HSE run on 2H-BaNiO3 [P63/mmc], +2% biaxial strain in the (11-20) plane finished: V/N = 14 Å³/atom; vs measured: unstrained BaNiO3 (P63/mmc): volume 13.20 Å³/atom (diffraction)
GGA-PBEsol run on In4 S4 Si1 [Cc, monoclinic], +1% [010] uniaxial strain finished: V/N = 24 Å³/atom